Q: What does DFT (r2SCAN) give for Cs₄TlI₃Cl₂ in P1?
A: The highest zone-centre vibration of the computed cell is 119.3 cm⁻¹ and the energy of mixing from Cs4TlCl5 and Cs4TlI5 in the I4 structure is 14.43 meV/atom.

Task: estimate the DFT (PBEsol) result for intermetallic TiCuAl₄ in P4/mmm.
Answer: density of states within about 0.2 eV of the Fermi level 0.615 states/eV per atom, Drude plasma energy (mean over directions) 4.875 eV, Drude plasma energy (in the basal plane) 5.157 eV, Drude plasma energy (along c) 4.254 eV, resistivity times mean free path, ρλ (mean over directions) 11.81 10⁻¹⁶ Ω m² and resistivity times mean free path, ρλ (in the basal plane) 10.64 10⁻¹⁶ Ω m²

Q: What does DFT (PBEsol) give for MgZn3S2Se2 in Cmm2?
A: The lowest optical phonon at the zone centre (negative if imaginary) is 72.90 cm⁻¹, the mean electronic relative permittivity is 6.105 and the long-wavelength refractive index (mean over directions) is 2.471.

Task: estimate the HSE06+D3(BJ) result for zirconium monotelluride (ZrTe) in P4/nmm.
Answer: volume 22.6 Å³/atom
As measured, ZrTe (P-6m2) has a volume of 23.68 Å³/atom (diffraction).

Q: What does MS0 give for Heusler FeCo2Ge in Fm-3m (-0.8% uniaxial strain along [111])?
A: The magnetic moment is 1.50 μB/atom.
As measured, unstrained FeCo2Ge (Fm-3m) has a net moment of 1.44 μB/atom.

Q: What does DFT (r2SCAN) give for intermetallic Fe₄Ga₃ in I4/mmm?
A: The magnetic moment is 1.41 μB/atom.

Q: What does optB86b-vdW give for Ca4Pd4ZnCd in C2/m (remark: doubtful: it includes the strain energy of another functional's geometry)?
A: The formation energy is -0.68 eV/atom.

Q: What does DFT-LDA give for intermetallic TiNi₃In₂ in P4/mmm (remark: doubtful: it includes the strain energy of another functional's geometry)?
A: The formation energy is -0.28 eV/atom.

Q: What does DFT (PBEsol) give for In₅Al₂As₇ (indium aluminum arsenide) in R3m?
A: The shear modulus (Hill average) is 29.24 GPa, the Young's modulus (Hill average) is 75.35 GPa, the elastic constant C11 is 103.8 GPa, the elastic constant C12 is 40.10 GPa, the elastic constant C13 is 33.50 GPa and the elastic constant C33 is 112.4 GPa.

Q: What does rSCAN give for ordered Sc₀.₂₅In₀.₂₅Al₀.₅N in P4̄m2 ((100)-plane biaxial strain: -2.4%)?
A: The calculated band gap is 2.38 eV.

Q: What does GFN1-xTB (tight binding) give for ordered Sn₀.₂Ge₀.₈ in Imma (+2.4% biaxial (100) strain at constant perpendicular cell length)?
A: The energy relative to the unstrained cell is 13.13 meV/atom and the mean in-plane stress, positive in tension is 3.184 GPa.

Q: What does PET-OMat-S (machine-learned potential) give for Ba₂BiTaO₆ (barium bismuth tantalum oxide) in C2/m (uniaxial [001] strain of -2%)?
A: The energy relative to the unstrained cell is 3.181 meV/atom and the uniaxial stress, positive in tension is -3.105 GPa.

Q: What does hybrid DFT (HSE06) give for intermetallic NbFe₂In in Fm3̄m ((110)-plane biaxial strain: +1%)?
A: The calculated smallest direct gap is 1.617 eV, the energy relative to the unstrained cell is 3.765 meV/atom and the mean in-plane stress, positive in tension is 4.229 GPa.

Task: estimate the hybrid DFT (HSE06) result for intermetallic CoAu₂CuSn₂ in Immm (+1.5% strain along [100], no Poisson relaxation) (remark: not the ground state).
Answer: density of states within about 0.2 eV of the Fermi level 0.315 states/eV per atom, spin polarisation near the Fermi level -15.45 % and largest spin moment on one atom 2.056 μB

Q: What does DFT (PBEsol) give for ordered LiBa₀.₅Ca₀.₅Sb₀.₇₅As₀.₂₅ in Cm (remark: doubtful: it relaxed to a cell whose proportions differ from the given one's by over 8%)?
A: The electron effective mass is 0.39 m_e.

Q: What does DFT-LDA give for intermetallic BaZn in Cmcm?
A: The density of states within about 0.2 eV of the Fermi level is 0.737 states/eV per atom and the mean Fermi velocity is 3.391 10⁵ m/s.